compound	space group	system	theory	remark	result	experiment
Al₃ScO₆	#146	point defect N(O) (site 1 of 2), site fraction 1/24	r²SCAN+rVV10	doubtful: it includes the strain energy of another functional's geometry	substitutional energy 5.4 eV	-
fcc Ir	Fm-3m	neutral Ir vacancy, 27-atom cell	DFT (LDA)	-	electronic DOS in a window of about ±0.4 eV centered on the Fermi energy 0.984 states/eV per atom	-
AlSb2BiTe5	P3m1	neutral Sb-on-Te antisite (site 4 of 5), 36-atom cell	DFT (LDA)	doubtful: the average over energy may be far from the value at the Fermi level itself, and can even change the other way	electronic DOS in a window of about ±0.4 eV centered on the Fermi energy 0.298 states/eV per atom	-
Cd₂SeTe	#156	(112̄0) facet, film thickness 6.8 Å	HSEsol	-	electron affinity 3.8 eV	-
CdHgSSe	P3m1	-	HSE06+D3(BJ)	-	calculated band gap Eg 0.7 eV	-
cuprite cuprous oxide	-	(111) facet, film thickness 4.8 Å	DFT (r2SCAN)	-	VBM depth below vacuum 5.3 eV	ionisation energy 5.78 eV ((111) face, 90 K, 6 eV laser photoemission)
BiSbSeTe2	R3m	sheet, 1 layer	r²SCAN+D3(BJ)	-	average nearest-neighbor distance 3.009 Å; out-of-plane distance between the outermost atoms 7.151 Å; cell length a 4.236 Å	-
Pd₄Se	#114	(001) facet, film thickness 11.3 Å	DFT-PBEsol	-	work function φ 4.8 eV	-